Simulation summary

Crystal; Symmetry; System; Theory; Calculated E_g (direct) [eV]; measured
HgCdS2; P3m1; -; LAK; 0.712; -
Al2GaN3; P3m1; -1% (0001) biaxial strain; GW (G0W0@PBE); 4.473; Al2GaN3 (alloy, P63mc): band gap = 4.87 eV (film, optical transmittance and reflectance)
cubic perovskite MgKF3; -; -; GW (G0W0@PBEsol); 11.74; -
half-Heusler CoZrSb; F-43m; -; DFT-PBEsol; 1.762; -
MgO; Fm-3m; -1.2% biaxial strain in the (001) plane; GW (G0W0@PBE); 7.324; unstrained MgO (rock-salt, Fm-3m): band gap = 7.8 eV (approximate)
AlBAs2; R3m; +0.8% (0001) biaxial strain; GLLB-SC; 0.817; -
B1 SrSe; -; -1.5% (001) biaxial strain; HSE06@PBE; 3.640; unstrained SrSe (NaCl structure, Fm-3m): smallest direct gap = 4.47 eV (2 K, at X)
wurtzite ZnS; -; uniaxial [0001] strain of -3%; GW (G0W0@PBE); 3.533; unstrained ZnS (2H, P63mc): band gap = 3.91 eV (2 K, gap at Gamma)
GeC; R-3m; uniaxial [1-100] strain of +3%; DFT-PBEsol; 1.171; -
B2NP; P3m1; -; DFT-HSE06; 1.921; -
cubic TaKO3; -; +1.2% (001) biaxial strain; GW (G0W0@PBE); 4.028; unstrained TaKO3 (Pm-3m): smallest direct gap = 4.15 eV (295 K, spectroscopic ellipsometry)
La2O2Se; P-3m1; uniaxial [0001] strain of +2.25%; HSE06@PBE; 3.784; -
Mg2SrN2; P-3m1; uniaxial [11-20] strain of -0.8%; HSE06@PBE; 2.987; -
cubic BAs; -; uniaxial [001] strain of +2.4%; HSE06@PBE; 3.929; unstrained BAs (F-43m): smallest direct gap = 4.12 eV (298 K, ellipsometry)
zinc-blende GaP; F-43m; -; WC; 1.721; smallest direct gap = 2.8 eV
SnSiO4; I-4; uniaxial [001] strain of -2.4%; HSE06@PBE; 5.426; -